Computed values

## AuFeO3 (Cm)
PBE+U results
largest spin moment on one atom: 4.230 μB

## Ba2LaRuO6 (R-3), at 1.5 GPa
DFT (PBE) results
largest spin moment on one atom: 1.984 μB
observed: Ba2LaRuO6 (P-1) at ambient pressure: ordered moment = 1.96 μB (powder, for Ru, neutron diffraction)

## Co<sub>4</sub>MnO<sub>5</sub> (P3m1)
PBE+U results
largest spin moment on one atom: 4.540 μB

## LiMgCrF6 (P321)
r2SCAN meta-GGA results
largest spin moment on one atom: 2.870 μB

## cubic perovskite strontium manganite
LAK results
remark: not the ground state
largest spin moment on one atom: 2.799 μB
observed: ordered moment = 2.6 μB (for Mn, 77 K, neutron diffraction)

## Cu8CrO6 (P63cm)
r2SCAN meta-GGA results
largest spin moment on one atom: 3.180 μB

## 4H-BaMnO3 (P63/mmc), +3% biaxial strain in the (11-20) plane
LDA+U results
remark: not the ground state
largest spin moment on one atom: 2.934 μB
observed: BaMnO3 (P63cm): ordered moment = 1.31 μB (for Mn, at 1.7 K, by neutron diffraction, on a powder)

## TlV3O2F6 (P21/c)
r2SCAN meta-GGA results
largest spin moment on one atom: 1.950 μB

## ordered Mg<sub>0.5</sub>Cd<sub>0.5</sub>Cr<sub>2</sub>Se<sub>4</sub> (F-43m), ferromagnetic
PBEsol+U results
largest spin moment on one atom: 3.186 μB

## Au<sub>3</sub>EuGe (P4/nmm)
PBE+U results
largest spin moment on one atom: 6.740 μB

## ordered MnSe<sub>0.5</sub>Te<sub>0.5</sub> (Cm), ε<sub>biax</sub> = -1% in the (010) plane
DFT (PBEsol) results
largest spin moment on one atom: 3.992 μB
energy relative to the unstrained cell: 0.889 meV/atom
mean in-plane stress, positive in tension: -0.515 GPa

## Al<sub>2</sub>Au<sub>2</sub>Pr (P4/nmm), ε<sub>biax</sub> = -1.5% in the (110) plane
DFT (PBEsol) results
largest spin moment on one atom: 2.014 μB
mean in-plane stress, positive in tension: -2.315 GPa

## V<sub>2</sub>SrP<sub>2</sub>O<sub>10</sub> (Fdd2)
r2SCAN meta-GGA results
largest spin moment on one atom: 1.100 μB
observed: ordered moment = 0.9 μB (powder, for V, 1.8 K, saturation magnetization per V)

## V<sub>2</sub>BaNa<sub>2</sub>O<sub>7</sub> (Cmcm)
r2SCAN meta-GGA results
largest spin moment on one atom: 0.000 μB

## cubic VPbO<sub>3</sub> (Pm-3m), ferromagnetic (111) sheets with alternating magnetization
HSE03 results
largest spin moment on one atom: 0.678 μB

## ZnGdPO (R-3m), ε_[1-100] = +0.5%, uniaxial
DFT (PBE) results
largest spin moment on one atom: 6.876 μB